DFT results

## α-strontium carbodiimide in Pnma, barium atom occupying a strontium lattice site, 1 in 8
DD-r²SCANH results
calculated max. energy gap near EF: 6.148 eV
calculated electronic gap between occupied and empty levels: 6.148 eV

## orthorhombic perovskite calcium hafnium oxide, neutral calcium-on-hafnium antisite, 40-atom cell
HSE06 results
calculated max. energy gap near EF: 5.481 eV
calculated electronic gap between occupied and empty levels: 0.000 eV
total magnetization of the cell: 2 μ_B
largest on-site spin moment: 0.332 μ_B

## SrGaAlS4 in P4/nbm, mercury atom occupying an aluminum lattice site, 1 in 4
HSE06 results
calculated max. energy gap near EF: 2.997 eV
calculated electronic gap between occupied and empty levels: 0.000 eV
total magnetization of the cell: 1 μ_B
largest on-site spin moment: 0.129 μ_B

## Ag2ZnGeSe4 in I-4
HSE06 results
calculated max. energy gap near EF: 1.279 eV
calculated electronic gap between occupied and empty levels: 1.279 eV

## MgCu2SiS4 in Pmn21, silver atom occupying a magnesium lattice site, 1 in 4
r²SCAN+D4 results
calculated max. energy gap near EF: 2.329 eV
calculated electronic gap between occupied and empty levels: 0.000 eV
experimental value: undoped MgCu2SiS4 (orthorhombic, Pmn21): band gap = 3.2 eV

## Rb2LiInF6 in Fm-3m, thallium atom occupying a rubidium lattice site, 1 in 8
r²SCAN+rVV10 results
calculated max. energy gap near EF: 5.406 eV
calculated electronic gap between occupied and empty levels: 5.406 eV

## potassium difluorophosphate (KPO2F2) in Pnma, silicon atom occupying a phosphorus lattice site, 1 in 4
HSE06 results
calculated max. energy gap near EF: 4.118 eV
calculated electronic gap between occupied and empty levels: 2.699 eV
total magnetization of the cell: 1 μ_B
largest on-site spin moment: 0.420 μ_B

## zincblende beryllium monosulfide in F-43m, iridium atom occupying a beryllium lattice site, 1 in 27
HISS results
calculated max. energy gap near EF: 2.074 eV
calculated electronic gap between occupied and empty levels: 2.074 eV
total magnetization of the cell: 3 μ_B
largest on-site spin moment: 1.584 μ_B
experimental value: undoped BeS (F-43m): band gap = 5.5 eV

## CuHgF5 in P-1
HSE06 results
remark: doubtful
calculated max. energy gap near EF: 2.198 eV

## Ca2Hf2Ge2O9Cl in P1, close pair
rev-vdW-DF2 results
calculated max. energy gap near EF: 2.717 eV
calculated electronic gap between occupied and empty levels: 2.717 eV

## TiSnS3Se, neutral tin vacancy in a sheet, 36-atom cell
HISS results
calculated max. energy gap near EF: 1.000 eV
calculated electronic gap between occupied and empty levels: 1.000 eV

## La2YScO6 in R3, titanium atom occupying a lanthanum lattice site (site 2 of 2), 1 in 6
HSE12 results
remark: doubtful
calculated max. energy gap near EF: 3.608 eV

## HfZrSn2S8 in I-4m2, neutral Hf-on-Sn antisite (site 1 of 2), 24-atom cell
DD-r²SCANH results
calculated max. energy gap near EF: 2.410 eV
calculated electronic gap between occupied and empty levels: 2.410 eV

## AuSi7C8 in Cm, far pair
r²SCAN+rVV10 results
calculated max. energy gap near EF: 1.031 eV
calculated electronic gap between occupied and empty levels: 0.000 eV

## BeCu2SnTe4 in I-4
BLYP results
remark: doubtful
calculated max. energy gap near EF: 0.362 eV

## BaGd2O4 in Fd-3m
RS-DDH results
calculated max. energy gap near EF: 5.123 eV
calculated electronic gap between occupied and empty levels: 5.123 eV
largest on-site spin moment: 6.840 μ_B

## Cd2ZnSe3 in P3m1, indium atom occupying a cadmium lattice site (site 2 of 2), 1 in 8
HSE06 results
calculated max. energy gap near EF: 1.330 eV
calculated electronic gap between occupied and empty levels: 0.000 eV
experimental value: undoped Cd2ZnSe3 (alloy, P63mc): band gap = 1.99 eV (295 K, photoluminescence)

## Y2ZrO5 in C2/c, neutral interstitial yttrium, 32-atom cell
HSE06 results
calculated max. energy gap near EF: 4.060 eV
calculated electronic gap between occupied and empty levels: 0.759 eV
total magnetization of the cell: 1 μ_B
largest on-site spin moment: 0.197 μ_B

## orthorhombic CaGe2O5, boron atom occupying a germanium lattice site (5-fold site), 1 in 8
PBE0 results
remark: doubtful
calculated max. energy gap near EF: 2.818 eV

## KNa4I5 in Immm, neutral potassium-on-sodium antisite (site 1 of 2), 30-atom cell
DD-RSH-CAM results
calculated max. energy gap near EF: 6.043 eV
calculated electronic gap between occupied and empty levels: 6.043 eV

## Sc2Ga2AlN5 in C2/m, neutral aluminum-on-scandium antisite, 30-atom cell
HISS+SOC results
calculated max. energy gap near EF: 3.770 eV
calculated electronic gap between occupied and empty levels: 3.770 eV

## CaTlTeI in R3m, neutral tellurium vacancy, 28-atom cell
DD-RSH-CAM results
remark: doubtful
calculated max. energy gap near EF: 1.722 eV

## GeSiO4 in I41md, neutral silicon-on-germanium antisite, 48-atom cell
GW (G0W0@PBE) results
calculated max. energy gap near EF: 5.658 eV
calculated electronic gap between occupied and empty levels: 5.658 eV

## ilmenite-type lithium metaniobate, rhenium atom occupying a niobium lattice site, 1 in 8
LDA results
calculated max. energy gap near EF: 2.709 eV
calculated electronic gap between occupied and empty levels: 0.000 eV
experimental value: undoped LiNbO3 (R3c): band gap = 4.19 eV (ultraviolet reflectivity)

## Ag2In2SSe3 in C2, antimony atom occupying a sulfur lattice site, 1 in 4
HSE06 results
calculated max. energy gap near EF: 0.412 eV
calculated electronic gap between occupied and empty levels: 0.000 eV

## K3OBr in Pm-3m, S substituting for O, 12.5% S
r²SCAN+rVV10+SOC results
calculated max. energy gap near EF: 1.303 eV
calculated electronic gap between occupied and empty levels: 1.303 eV

## Sn3GeSi8 in P3m1
HISS results
calculated max. energy gap near EF: 0.680 eV
calculated electronic gap between occupied and empty levels: 0.680 eV

## Pb5SnS4Se2 in Pm, neutral lead vacancy (site 1 of 5), 24-atom cell
LDA results
calculated max. energy gap near EF: 0.298 eV
calculated electronic gap between occupied and empty levels: 0.000 eV

## Po2Bi2Se in R-3m
HISS results
calculated max. energy gap near EF: 0.431 eV
calculated electronic gap between occupied and empty levels: 0.431 eV

## Ta2SnO6 in C2/c, niobium atom occupying a tantalum lattice site, 1 in 8
HSE06 results
calculated max. energy gap near EF: 2.957 eV
calculated electronic gap between occupied and empty levels: 2.957 eV

## In4PAs2Sb in I-42m, Ti substituting for In, 1 in 16
r²SCANh results
remark: doubtful
calculated max. energy gap near EF: 0.699 eV

## CsH6AsC2Se2 in C2/c
evGW0@r²SCAN results
calculated max. energy gap near EF: 5.066 eV
calculated electronic gap between occupied and empty levels: 5.066 eV